Computed values

Ga2Ag3Sr (space group C2/m) by PET-MAD-S 1.6 (machine-learned potential) => volume 21.2 Å³ per atom
GaNbF6 (space group Fm-3m) by PBEsol => bulk modulus 18 GPa
L10 RhV, germanium atom occupying a rhodium lattice site, site fraction 1/16 by r2SCAN+rVV10+SOC => substitution energy -0.22 eV
WNbV2C3 (space group Cm) by HSEsol => calculated band gap 0.00 eV
Y2ZnMnO6 (space group C2/m), Sb substituting for Mn, 1 in 4 by PBEsol+DMFT => largest lasting moment of a d shell in the paramagnet 3.862 μB, largest instantaneous moment of a d shell 3.954 μB
K2NiF4-type potassium tetrafluorocobaltate(II), (0 0 1) surface, slab thickness = 19.6 Å by r2SCAN => work function 2.63 eV
Cu4WNb3Ti4 (space group I4mm) by r2SCAN => density of states within about 0.4 eV of the Fermi level 0.792 states/eV per atom, energy of mixing from TiWCu and TiNbCu in the P4/nmm structure 2.283 meV/atom
ordered Sr0.5Ca0.5CrO4 (space group I-4m2), (1 0 0) surface, slab thickness = 7.4 Å by HSE06 => ionization energy 8.36 eV
MnCuSrSe3 (space group Cmcm) by PBEsol => bulk modulus 58 GPa
MoYN3 (space group Ama2), (0 1 0) surface, slab thickness = 14.4 Å by PET-OMat-S (machine-learned potential) => surface energy 0.90 J/m²
TiMnRuSn (space group F-43m) by MVS (remark: doubtful) => magnetic moment 0.69 μB per atom
CdFr2Te2 (space group Ibam), copper atom occupying a cadmium lattice site, site fraction 1/6 by HSE06 => calculated widest gap near the Fermi level 1.384 eV, calculated gap between filled and empty levels 0.730 eV, net spin moment of the cell 1 μB, largest spin moment on one atom 0.286 μB
TaHf5C2 (space group P3m1), neutral hydrogen interstitial, cell size N_atoms = 32 by r2SCAN+D3(BJ)-ATM => density of states within about 0.4 eV of the Fermi level 0.674 states/eV per atom
MnCs2Cl6 (space group Fm-3m), (1 1 0) surface, slab thickness = 10.7 Å by WC (remark: doubtful: it includes the strain energy of another functional's geometry) => surface energy 0.14 J/m²
AlGa5N6 (space group Pmm2), mercury atom occupying a gallium lattice site (site 1 of 3), site fraction 1/20 by r2SCAN => lattice constant a 3.182 Å, lattice constant b 9.537 Å, lattice constant c 4.510 Å, mean distance from the doped site to its 4 nearest neighbours 2.205 Å, change in volume per atom 1.724 %
AuInSn (space group P42/mmc), Ge substituting for Sn, 25% Ge by HSE06 => density of states within about 0.4 eV of the Fermi level 0.317 states/eV per atom
AlGa8Sc2 (space group P4/mmm), neutral aluminum antisite on the gallium site (site 3 of 3), cell size N_atoms = 44 by MGGAC => density of states within about 0.4 eV of the Fermi level 0.326 states/eV per atom
AlCuPt2 (space group Pmmm), zinc atom occupying a copper lattice site, site fraction 1/8 by r2SCAN => density of states within about 0.4 eV of the Fermi level 0.222 states/eV per atom
MgPdAuZn (space group F-43m), (110) surface, 13.3 Å film by r2SCAN => calculated band gap 0.00 eV
KH2N (space group P21212), (010) surface, 10.5 Å film by HSE12s => electron affinity 0.82 eV
CuAg4, slab model of the (001) surface, t_film ≈ 11 Å, surface ∥ parent {103}_tet, Pd replacing the outermost Ag by PBEsol => mean distance to the nearest neighbour 2.633 Å, height between the outermost atoms 9.703 Å, distance from a replaced site to the nearest atom of the rest of the film 2.708 Å
AuKSe (space group Cmcm), (0 1 0) surface, slab thickness = 4.1 Å by r2SCAN => surface energy 0.25 J/m²
Sn2Ru (space group I4/mcm) by BLYP => volume 21.9 Å³ per atom; vs measured: volume = 19.37 Å³/atom (diffraction)
InZn2Pt9 (space group P4/mmm), neutral vacancy on the platinum sublattice (site 2 of 4), cell size N_atoms = 24 by r2SCAN => density of states within about 0.4 eV of the Fermi level 0.713 states/eV per atom
NbPtS4 (space group P-3m1), Br substituting for S (next to 3 Nb), 1 in 16 by optB88-vdW (remark: doubtful: it includes the strain energy of another functional's geometry) => substitution energy -0.33 eV
TiZrHfTe6 (space group Cm), two-dimensional crystal, 1 monolayer by rev-vdW-DF2 => work function 5.02 eV
CrB-type vanadium monoboride, (1 0 0) surface, slab thickness = 7.5 Å by SCAN+rVV10 (remark: doubtful: it includes the strain energy of another functional's geometry) => surface energy 4.91 J/m²
GaIn2AgSc4 (space group R-3m), (10-10) surface, slab thickness = 7.0 Å by r2SCAN => mean distance to the nearest neighbour 2.884 Å, distance between the film's outermost nuclei 6.171 Å, shortest distance between two atoms 2.739 Å
cadmium diarsenide (CdAs2) (space group I4122), vanadium atom occupying a cadmium lattice site, site fraction 1/16 by r2SCAN => substitution energy 0.87 eV
NiCo6Ti5 (space group Immm) by r2SCAN+rVV10 (remark: doubtful: it includes the strain energy of another functional's geometry) => formation energy -0.28 eV per atom
Mo2Ti4Ge5 (space group C2/c), aluminum atom occupying a germanium lattice site (next to 2 Ge, 4 Mo and 5 Ti), site fraction 1/20 by HSE06 => density of states within about 0.4 eV of the Fermi level 0.405 states/eV per atom
Al3Au3La (space group Pmmn) by PBEsol => formation energy -0.70 eV per atom